DFT results

crystal & symmetry & case & method & remark & result & measured \\
\hline
Al4P2AsSb & Cm, no. 8 & at the lattice parameters of Ga4P2AsSb & PET-MAD-S 1.6 (machine-learned potential) & - & shear modulus (Hill average) 38.23 GPa; Young's modulus (Hill average) 97.09 GPa; Poisson's ratio (Hill average) 0.270; longitudinal speed of sound in a polycrystal 6.040 km/s; transverse speed of sound in a polycrystal 3.392 km/s; elastic Debye temperature 395.7 K & - \\
Tl6Sb5Bi & P-4m2, no. 115 & - & PET-OMAD-S (machine-learned potential) & - & shear modulus (Hill average) 15.07 GPa; Young's modulus (Hill average) 39.79 GPa; elastic constant C11 59.55 GPa; elastic constant C12 20.36 GPa; elastic constant C13 30.70 GPa; elastic constant C33 49.24 GPa & - \\
MnSeTe & P2_1/c, no. 14 & - & PET-OMat-S (machine-learned potential) & - & shear modulus (Hill average) 59.39 GPa; Young's modulus (Hill average) 147.6 GPa & - \\
MgCdZn2O4 & P3m1, no. 156 & - & MACE-MPA-0 (machine-learned potential) & - & shear modulus (Hill average) 30.08 GPa; Young's modulus (Hill average) 82.66 GPa; elastic constant C11 152.5 GPa; elastic constant C12 86.11 GPa; elastic constant C13 81.79 GPa; elastic constant C33 182.1 GPa & - \\
HfZrGe2O8 & Cm, no. 8 & - & MACE-MPA-0 (machine-learned potential) & - & shear modulus (Hill average) 55.87 GPa; Young's modulus (Hill average) 150.0 GPa; Poisson's ratio (Hill average) 0.342; longitudinal speed of sound in a polycrystal 6.268 km/s; transverse speed of sound in a polycrystal 3.072 km/s; elastic Debye temperature 440.4 K & - \\
Zr2VIr3Si3 & Amm2, no. 38 & - & PET-OMat-S (machine-learned potential) & - & shear modulus (Hill average) 94.28 GPa; Young's modulus (Hill average) 244.2 GPa & - \\
Sc2YAlN4 & C2/m, no. 12 & - & PET-OMat-S (machine-learned potential) & - & shear modulus (Hill average) 121.1 GPa; Young's modulus (Hill average) 297.6 GPa & - \\
ordered Sn0.5Ge0.5Te & P4/mmm, no. 123 & - & PET-OMAD-S (machine-learned potential) & - & shear modulus (Hill average) 25.52 GPa; Young's modulus (Hill average) 65.02 GPa; elastic constant C11 81.34 GPa; elastic constant C12 57.70 GPa; elastic constant C13 4.73 GPa; elastic constant C33 134.7 GPa & - \\
ZrSi5C5Sn & P3, no. 143 & - & PET-OMat-S (machine-learned potential) & - & shear modulus (Hill average) 63.32 GPa; Young's modulus (Hill average) 167.3 GPa; elastic constant C11 217.2 GPa; elastic constant C12 135.4 GPa; elastic constant C13 81.72 GPa; elastic constant C33 391.3 GPa & - \\
HgBe3S3Se & P3m1, no. 156 & - & PET-OMat-S (machine-learned potential) & - & shear modulus (Hill average) 37.35 GPa; Young's modulus (Hill average) 95.43 GPa; elastic constant C11 111.5 GPa; elastic constant C12 38.82 GPa; elastic constant C13 45.75 GPa; elastic constant C33 175.7 GPa & - \\
L12 Pd3Mn & Pm-3m, no. 221 & - & MACE-MPA-0 (machine-learned potential) & - & shear modulus (Hill average) 56.24 GPa; Young's modulus (Hill average) 148.9 GPa; elastic constant C11 183.7 GPa; elastic constant C12 119.9 GPa; elastic constant C44 82.19 GPa; Poisson's ratio (Hill average) 0.324 & - \\
CrTi6C4Nb & P-6m2, no. 187 & - & PET-OMat-S (machine-learned potential) & - & shear modulus (Hill average) 58.57 GPa; Young's modulus (Hill average) 158.8 GPa; elastic constant C11 310.4 GPa; elastic constant C12 154.9 GPa; elastic constant C13 110.2 GPa; elastic constant C33 289.8 GPa & - \\
Na2Cd3Te4 & P-43m, no. 215 & - & PET-OMAD-S (machine-learned potential) & - & shear modulus (Hill average) 7.51 GPa; Young's modulus (Hill average) 20.72 GPa; elastic constant C11 39.60 GPa; elastic constant C12 23.21 GPa; elastic constant C44 7.08 GPa & - \\
ordered Nb0.5Ta1.5Pt & Pmc2_1, no. 26 & - & PET-OMat-S (machine-learned potential) & - & shear modulus (Hill average) 40.96 GPa; Young's modulus (Hill average) 115.3 GPa & - \\
AlBi2FeO6 & C2/m, no. 12 & - & PET-OMat-S (machine-learned potential) & - & shear modulus (Hill average) 65.06 GPa; Young's modulus (Hill average) 165.2 GPa & - \\
YMoSi & P4/nmm, no. 129 & - & SevenNet-0 (machine-learned potential) & doubtful: the cell is unstable against strain in DFT & shear modulus (Hill average) 26.58 GPa; Young's modulus (Hill average) 72.21 GPa; elastic constant C11 106.4 GPa; elastic constant C12 85.13 GPa; elastic constant C13 62.29 GPa; elastic constant C33 132.3 GPa & - \\
FeMoPPb & Pm, no. 6 & - & PET-OMat-S (machine-learned potential) & - & shear modulus (Hill average) 43.98 GPa; Young's modulus (Hill average) 113.4 GPa & - \\
ε-FeSi & - & - & GGA-PBEsol & - & shear modulus (Hill average) 149.3 GPa; Young's modulus (Hill average) 371.0 GPa; elastic constant C11 417.6 GPa; elastic constant C12 151.7 GPa; elastic constant C44 161.3 GPa; Poisson's ratio (Hill average) 0.243 & shear modulus = 116.5 GPa (ultrasonic interferometry with synchrotron X-rays), Young's modulus = 312 GPa (polycrystal, 273 K, flexural resonance), C11 = 316.7 GPa (single crystal, 300 K), C12 = 113 GPa (single crystal, 300 K), C44 = 139.2 GPa (single crystal, 6.5 K, ultrasonic pulse-echo) \\
CsPbBrCl2 & P4/mmm, no. 123 & - & PET-OMat-S (machine-learned potential) & - & shear modulus (Hill average) 8.80 GPa; Young's modulus (Hill average) 23.09 GPa; elastic constant C11 47.85 GPa; elastic constant C12 8.19 GPa; elastic constant C13 7.01 GPa; elastic constant C33 44.67 GPa & - \\
wurtzite CdS & P63mc & - & DFT-LDA & - & shear modulus (Hill average) 17.96 GPa; Young's modulus (Hill average) 49.29 GPa; elastic constant C11 88.83 GPa; elastic constant C12 54.43 GPa; elastic constant C13 47.39 GPa & shear modulus = 15 GPa (hexagonal, 293 K, polycrystal average from single-crystal data), Young's modulus = 45 GPa, C11 = 83.1 GPa (wurtzite), C12 = 58.1 GPa (hexagonal, single crystal, constant electric field), C13 = 47.9 GPa (hexagonal, single crystal, 293 K, ultrasonic) \\
CaCo2Se4 & Fd-3m, no. 227 & - & PET-OMAD-S (machine-learned potential) & - & shear modulus (Hill average) 18.28 GPa; Young's modulus (Hill average) 50.90 GPa; elastic constant C11 99.39 GPa; elastic constant C12 68.03 GPa; elastic constant C44 20.26 GPa; Poisson's ratio (Hill average) 0.392 & - \\
AgMgBO3 & P6_3/mmc, no. 194 & - & MACE-MPA-0 (machine-learned potential) & - & shear modulus (Hill average) 33.04 GPa; Young's modulus (Hill average) 90.44 GPa; Poisson's ratio (Hill average) 0.369 & - \\
Zr3Si3N8 & R3 & - & PET-OMAD-S (machine-learned potential) & - & shear modulus (Hill average) 75.63 GPa; Young's modulus (Hill average) 195.7 GPa; elastic constant C11 255.9 GPa; elastic constant C12 111.4 GPa; elastic constant C13 90.41 GPa; elastic constant C33 333.4 GPa & - \\
K2TaSbO6 & P4/mmm, no. 123 & - & MACE-MPA-0 (machine-learned potential) & - & shear modulus (Hill average) 109.7 GPa; Young's modulus (Hill average) 266.9 GPa & - \\
Fe2Pt3Ni3 & P4mm, no. 99 & - & MACE-MPA-0 (machine-learned potential) & - & shear modulus (Hill average) 97.09 GPa; Young's modulus (Hill average) 254.6 GPa; elastic constant C11 318.6 GPa; elastic constant C12 171.6 GPa; elastic constant C13 182.8 GPa; elastic constant C33 307.4 GPa & - \\
VMoGeSi3 & Amm2, no. 38 & - & PET-OMat-S (machine-learned potential) & - & shear modulus (Hill average) 130.4 GPa; Young's modulus (Hill average) 312.1 GPa & - \\
ordered Ta0.5Nb0.5Mo & P2/m, no. 10 & - & SevenNet-l3i5 (machine-learned potential) & - & shear modulus (Hill average) 44.56 GPa; Young's modulus (Hill average) 125.3 GPa; Poisson's ratio (Hill average) 0.406; longitudinal speed of sound in a polycrystal 4.972 km/s; transverse speed of sound in a polycrystal 1.978 km/s; elastic Debye temperature 259.6 K & - \\
InAlPSb & P3m1, no. 156 & - & PET-MAD-S 1.6 (machine-learned potential) & - & shear modulus (Hill average) 28.05 GPa; Young's modulus (Hill average) 72.28 GPa; elastic constant C11 97.48 GPa; elastic constant C12 41.23 GPa; elastic constant C13 28.73 GPa; elastic constant C33 120.4 GPa & - \\
NbAlN2 & P-6, no. 174 & - & SevenNet-l3i5 (machine-learned potential) & - & shear modulus (Hill average) 83.43 GPa; Young's modulus (Hill average) 222.2 GPa; elastic constant C11 322.9 GPa; elastic constant C12 179.6 GPa; elastic constant C13 130.3 GPa; elastic constant C33 460.6 GPa & - \\
W6IrPt & P4/mmm, no. 123 & - & MACE-MPA-0 (machine-learned potential) & - & shear modulus (Hill average) 67.31 GPa; Young's modulus (Hill average) 187.2 GPa; elastic constant C11 349.6 GPa; elastic constant C12 256.9 GPa; elastic constant C13 251.4 GPa; elastic constant C33 352.8 GPa & - \\
BaIn2 & P4/nmm, no. 129 & - & GGA-PBEsol & doubtful & shear modulus (Hill average) 18.13 GPa; Young's modulus (Hill average) 44.64 GPa; elastic constant C11 51.43 GPa; elastic constant C12 8.73 GPa; elastic constant C13 19.11 GPa; elastic constant C33 54.49 GPa & - \\
MgGeSSe & R3m, no. 160 & - & PET-MAD-S 1.6 (machine-learned potential) & - & shear modulus (Hill average) 26.55 GPa; Young's modulus (Hill average) 69.63 GPa; elastic constant C11 105.7 GPa; elastic constant C12 46.21 GPa; elastic constant C13 35.63 GPa; elastic constant C33 108.2 GPa & - \\